{"formula": "Hf2SnSiO8", "sg": "I-4m2", "xc": "SevenNet-l3i5 (machine-learned potential)", "elastic constant C44 [GPa]": 46.79, "polycrystalline Poisson's ratio ν (Hill average)": 0.345, "longitudinal wave speed c_L in a polycrystal [km/s]": 6.314, "polycrystalline shear wave velocity [km/s]": 3.075, "θ_D from elastic constants [K]": 446.8}
{"formula": "CsLuTi2O6", "sg": "Amm2", "xc": "MACE-MPA-0 (machine-learned potential)", "average volume per atom [Å^3/atom]": 13.1}
{"formula": "cubic perovskite BaRuO3", "sg": "Pm-3m", "case": "+2% uniaxial strain along [111]", "xc": "HSE06", "remark": "doubtful", "magnetic moment per atom [Bohr magnetons per atom]": 0.40, "measured": "unstrained BaRuO3 (3C cubic perovskite, Pm-3m): saturation moment per atom = 0.16 μB"}
{"formula": "Ba2BiNbO6", "sg": "P4/mmm", "case": "under an applied pressure of 16 GPa", "xc": "LDA", "remark": "doubtful", "density of electronic states g(E) within roughly 0.2 eV on either side of the Fermi level [states/eV per atom]": 0.212}
{"formula": "Ni2Cu3Al", "sg": "Pm", "case": "+1.2% equibiaxial strain in (001)", "xc": "PBE", "magnetic moment per atom [Bohr magnetons per atom]": 0.09}
{"formula": "Al2TeSe", "sg": "R3m", "xc": "PET-OMAD-S+D3(BJ) (machine-learned potential)", "ΔH_f [eV atom⁻¹]": -0.37}
{"formula": "gallium arsenide", "xc": "Tersoff (force field)", "remark": "without LO-TO splitting", "highest phonon wavenumber at q = 0 (without LO–TO splitting) [cm-1]": 349, "measured": "highest zone-centre phonon = 268.2 cm⁻¹ (far-infrared ellipsometry)"}
{"formula": "WMoS2Se2", "sg": "P-6m2", "xc": "rev-vdW-DF2", "average volume per atom [Å^3/atom]": 19.2}
{"formula": "Sn2SSe", "sg": "Amm2", "case": "-2% equibiaxial strain in (001)", "xc": "rev-vdW-DF2", "strain energy E_s [meV atom⁻¹]": 8.591, "mean in-plane stress σ_∥ (positive = tensile) [GPa]": -2.726}
{"formula": "InScZnO4", "sg": "R3m", "xc": "HSEsol", "computed direct band gap [eV]": 3.438}
{"formula": "SnMoS2Se2", "sg": "P-6m2", "xc": "PBE+D3(BJ)", "ρ [g/cm3]": 5.837, "average distance from each atom to its closest neighbor [Å]": 2.568, "cell length a [Å]": 3.438, "c lattice constant [Å]": 12.14, "mean distance d_avg of the 6 nearest atoms from the Sn site [Å]": 2.572}
{"formula": "ScPb2TaO6", "sg": "Amm2", "case": "under uniaxial strain of +1% in the [001] direction", "xc": "PBEsol", "cell length a [Å]": 8.066, "b-axis lattice constant [Å]": 5.753, "c lattice constant [Å]": 5.897, "ρ [g/cm3]": 8.937, "average distance from each atom to its closest neighbor [Å]": 2.040, "minimum distance from Ta to its nearest neighbors [Å]": 1.888}